Calculated properties

SbSeI (antimony selenide iodide) in P2₁/c, neutral Se(I) center, 36-atom cell; PBE0; calculated widest gap in the density of states around E_F 1.481 eV; calculated HOMO-LUMO gap 0.926 eV; maximum site-projected spin moment 0.359 μ_B [experiment: undoped SbSeI (Pnma): band gap = 1.7 eV]
Ag₂Au in P-3m1, (0001) surface, 21.7 Å film; PET-OMat-S (machine-learned potential); γ_surf 0.8 J m-2
Sc4AlInN6 in Cmmm, (010) surface, 6.7 Å film; DFT-PBEsol; calculated smallest valence-to-conduction band gap at the same k-point 0.910 eV
ScLi in P4/mmm; DFT-PBEsol; density of states within about 0.4 eV of the Fermi energy 1.238 states/eV per atom
ordered Sn₀.₄Si₀.₁Ge₀.₅ in Imm2; TPSS; density of states within about 0.4 eV of the Fermi energy 0.101 states/eV per atom
GaBP₂ in R3m, neutral Ga(B) center, 28-atom cell; HSE06@PBE (remark: doubtful); calculated widest gap in the density of states around E_F 1.325 eV; calculated HOMO-LUMO gap 1.325 eV
GaInNAs, thin (11-20)-oriented layer, about 8 Å thick (on the ordered crystal's own axes), with P for the outermost As; hybrid DFT (HSE06); calculated smallest valence-to-conduction band gap at the same k-point 1.209 eV
Mo₃Se₅S in Cm; PBE+D3(BJ); cell volume per atom 19 A^3/atom
MgCu2-type Al₂Sc, Mg(Sc) center, 1 in 8; DFT (r2SCAN); lattice parameter along the a axis 7.557 Å; ⟨d⟩ from the doped site to its 16 NNs 3.188 Å; relative variation of the volume per atom 0.067 %
BiSbSe₃ in Pnma, (100) surface, 11.6 Å film; PW91; VBM depth below vacuum 5.4 eV
Ti2PBr in P-6m2; DFT-PBE (remark: without LO-TO splitting); maximum zone-center phonon frequency (no LO-TO splitting) 364 1/cm
cubic Heusler Mn3Ge in Fm-3m; DFT (r2SCAN); density of states within about 0.4 eV of the Fermi energy 0.844 states/eV per atom; spin polarization near E_F -48.14 %; maximum site-projected spin moment 3.559 μ_B [experiment: Mn3Ge (P63/mmc): ordered moment = 2.5 μB (for Mn, roughly, at 100 K, by neutron diffraction, on a powder)]
Ta₃Hf₃BC₅ in P1, O(C) center (site 1 of 5), 1 in 15; DFT-PBEsol; density of states within about 0.4 eV of the Fermi energy 0.262 states/eV per atom
IrYC₂ in Amm2, (110) surface, 8.5 Å film; optB88-vdW; VBM depth below vacuum 3.9 eV
Mg₃As₂ (trimagnesium diarsenide) in P4₂/nmc, neutral v(As) center (site 2 of 3), 40-atom cell; AM05; calculated widest gap in the density of states around E_F 0.727 eV; calculated HOMO-LUMO gap 0.000 eV [experiment: undoped Mg3As2 (cubic, Ia-3): band gap = 2.6 eV]
NbMoS4 in Cm, P substituting for S (site 3 of 4), 1 in 24; r2SCAN+rVV10; density of states within about 0.4 eV of the Fermi energy 0.491 states/eV per atom
AlInPAs in P3m1, (11-20) surface, 4.1 Å film; WC; VBM depth below vacuum 5.7 eV
wurtzite MgO in P63mc, (10-10) surface, 5.7 Å film; PET-OMAD-S (machine-learned potential); γ_surf 1.4 J m-2 [experiment: MgO (Fm-3m): mean surface energy = 1 J/m² (298 K, in vacuum or inert gas)]
In₂Ni in I4/mcm, Au(Ni) center, 1 in 8; TPSS (remark: doubtful: it includes the strain energy of another functional's geometry); ΔE_sub 0.1 eV
RuTiO₄ in Cmmm, (010) surface, 10.0 Å film; DFT (LDA) (remark: doubtful); E_vac − E_F 6.0 eV
CaYAsS in P4/mmm; SevenNet-l3i5 (machine-learned potential); cell volume per atom 24 A^3/atom
B2 ruthenium monoaluminide in Pm-3m; PET-MAD-S 1.6 (machine-learned potential); speed of sound (longitudinal, polycrystalline) 6.546 km/s; polycrystalline transverse sound velocity 3.666 km/s; Debye temperature from elastic wave velocities 513.5 K
Sc4Se2TeS3, sheet; DFT-PBE (remark: doubtful); VBM depth below vacuum 5.6 eV
R-niobia, (100) surface, 19.4 Å film; DFT-PBEsol (remark: doubtful: it includes the strain energy of another functional's geometry); γ_surf 0.8 J m-2